Calculated properties

Measurements on CuP2 (P21/c) find a = 5.8, b = 4.806, c = 7.526 Å (X-ray diffraction, on the paper's own axes). DFT (PBEsol) predicts that CuP2 in P21/c has an a of 5.742 angstrom, a length of lattice vector b of 4.764 angstrom and a cell parameter along the c axis of 7.437 angstrom.